Calculated properties

| Compound | Symmetry | Theory | Result | observed |
|---|---|---|---|---|
| intermetallic HfNb2Re | Fm-3m, #225 | r²SCAN | bulk modulus B 202 GPa | - |
| β-calcium pentafluoroaluminate | - | r²SCAN | volume per atom 12.9 Å3/atom | CaAlF5 (C2/c): volume = 13.09 Å³/atom (diffraction) |